First-principles data

At the PET-MAD-S 1.6 (machine-learned potential) level, CPbSc3 in Pm-3m shows an average volume per atom of 18.8 Å3/atom. At the PET-OMAD-S (machine-learned potential) level, anti-NiAs-type NNb shows an average volume per atom of 10.7 Å3/atom. Measurements on NNb (P63/mmc) find a volume of 10.55 Å³/atom (diffraction). At the PBE+U level, NdGd3V4O16 in C222 shows an average volume per atom of 14.5 Å3/atom. According to GFN1-xTB (tight binding), Bi5SbSe6 in P3m1 has an average volume per atom of 26.6 Å3/atom. According to MACE-MPA-0 (machine-learned potential), ordered CdIn0.5Ga1.5O4 in R-3m (+1.2% equibiaxial strain in (0001)) has an average volume per atom of 12.7 Å3/atom. According to DFT-PBE, Bi8Ca3Ni4 in Pbam has an average volume per atom of 24.8 Å3/atom. At the PBE+D4 level, In2TeSe in R3m shows an average volume per atom of 32.1 Å3/atom. According to PET-OMAD-S (machine-learned potential), tetragonal BaC2 in I4/mmm has an average volume per atom of 22.3 Å3/atom. At the GFN1-xTB (tight binding) level, C6Si5Sn in P3m1 (-0.8% equibiaxial strain in (0001)) shows an average volume per atom of 11.4 Å3/atom. According to PET-OMAD-S (machine-learned potential), Mo2Co in Fm-3m (at 8 GPa) has an average volume per atom of 14.7 Å3/atom. According to DFT-r2SCAN, rock-salt NSc in Fm-3m has an average volume per atom of 11.5 Å3/atom. In experiments on it, the volume is 10.94 Å³/atom (diffraction). At the SevenNet-l3i5 (machine-learned potential) level, Cu3Au-type Pt3Zn shows an average volume per atom of 15.2 Å3/atom. When Pt3Zn (Pm-3m) is measured, the volume is 14.75 Å³/atom (diffraction). According to DFT-PBE, O2Ti in Pnma has an average volume per atom of 17.0 Å3/atom. When O2Ti (P42/mnm) is measured, the volume is 10.41 Å³/atom (diffraction). At the DFT-r2SCAN level, ordered IrSi0.25Ge0.75 in R3 shows an average volume per atom of 14.2 Å3/atom. At the DFT-PBEsol level, body-centered cubic Au shows an average volume per atom of 17.0 Å3/atom. In experiments on Au (Fm-3m), the volume is 16.88 Å³/atom (293 K, diffraction). According to DFT (LDA), Ge2MnNi2 in Cmcm (-2% equibiaxial strain in (100)) (remark: doubtful) has an average volume per atom of 12.4 Å3/atom. According to DFT-PBEsol, TiNbCo4 in F-43m has an average volume per atom of 12.0 Å3/atom. According to revPBE, HfZrNbN3 in Imm2 (+2.25% biaxial strain in the (100) plane) has an average volume per atom of 12.1 Å3/atom. According to DFT-PBEsol, F2Fe in P4_2/mnm (+1% uniaxial strain parallel to [110]) (remark: not the ground state) has an average volume per atom of 11.8 Å3/atom. In experiments on unstrained F2Fe (P42/mnm), the volume is 12.17 Å³/atom (diffraction). At the DFT-PBEsol level, LiS2Sc in P-6m2 (remark: doubtful) shows an average volume per atom of 20.5 Å3/atom. According to r²SCAN+D3(BJ), ordered InSe0.75S0.25 in P3m1 has an average volume per atom of 28.9 Å3/atom. According to MACE-MPA-0 (machine-learned potential), Ca2Hf3O9Pb in P4/mmm (at 4 GPa) has an average volume per atom of 13.7 Å3/atom. According to DFT-r2SCAN, CoNi3Si8 in Pmmm has an average volume per atom of 12.7 Å3/atom. At the DFT-PBE level, CTaW in P3m1 shows an average volume per atom of 13.3 Å3/atom.